Calculated properties

Task: estimate the WC result for TaW [R-3m, #166].
Answer: average DOS within approximately ±0.2 eV of the Fermi level 0.941 states/eV per atom and average Fermi velocity 5.609 10⁵ m/s

Q: What does PW91 give for KScPb2O6 [Amm2, #38] (at 12 GPa)?
A: The average DOS within approximately ±0.2 eV of the Fermi level is 0.043 states/eV per atom.

Q: What does DFT-LDA give for PbCdTe2 [R-3m, #166] (-0.75% biaxial strain in the (0001) plane) (remark: doubtful)?
A: The average DOS within approximately ±0.2 eV of the Fermi level is 0.152 states/eV per atom.

Task: estimate the PW91 result for LuNi2P2C [I4/mmm, #139].
Answer: average DOS within approximately ±0.2 eV of the Fermi level 0.508 states/eV per atom

Q: What does DFT (PBE) give for Au7Zn [P2/m, #10] (-1.5% uniaxial strain along [010])?
A: The average DOS within approximately ±0.2 eV of the Fermi level is 0.299 states/eV per atom.

Task: estimate the DFT-LDA result for breithauptite (NiSb) (-2% uniaxial strain along [0001]).
Answer: average DOS within approximately ±0.2 eV of the Fermi level 0.501 states/eV per atom, average Fermi velocity 6.098 10⁵ m/s, strain energy 3.916 meV/atom and applied uniaxial stress (σ > 0 for tension) -3.459 GPa

Task: estimate the TPSS result for Sr2TiRuO6 [P4/mmm, #123].
Answer: average DOS within approximately ±0.2 eV of the Fermi level 0.379 states/eV per atom

Q: What does WC give for MgCu2 [I4/mmm, #139] (+3% uniaxial strain along [100])?
A: The average DOS within approximately ±0.2 eV of the Fermi level is 0.309 states/eV per atom, the average Fermi velocity is 10.61 10⁵ m/s and the applied uniaxial stress (σ > 0 for tension) is 0.313 GPa.

Task: estimate the LDA (VWN) result for SnVS3Se [P3m1, #156] (at 6 GPa).
Answer: average DOS within approximately ±0.2 eV of the Fermi level 0.542 states/eV per atom and maximum local spin moment 0.000 μ_B

Q: What does DFT (PBEsol) give for Mo6CoAg [Pm-3] (+0.8% biaxial strain in the (001) plane)?
A: The average DOS within approximately ±0.2 eV of the Fermi level is 1.146 states/eV per atom, the spin polarization ratio near the Fermi energy is -21.46 %, the maximum local spin moment is 0.869 μ_B, the strain energy is 2.963 meV/atom and the average in-plane normal stress (+ tensile, − compressive) is 3.922 GPa.

Task: estimate the rev-vdW-DF2 result for GaCI [P-3m1, #164].
Answer: average DOS within approximately ±0.2 eV of the Fermi level 0.311 states/eV per atom

Q: What does DFT (PBEsol) give for D03 Fe3Si?
A: The average DOS within approximately ±0.2 eV of the Fermi level is 0.828 states/eV per atom, the average Fermi velocity is 2.210 10⁵ m/s, the spin polarization ratio near the Fermi energy is 3.68 % and the maximum local spin moment is 2.451 μ_B.
As measured, Fe3Si (Fm-3m) has an ordered moment of 1.35 μB (DO3 ordered, for Fe, polarized neutron diffraction).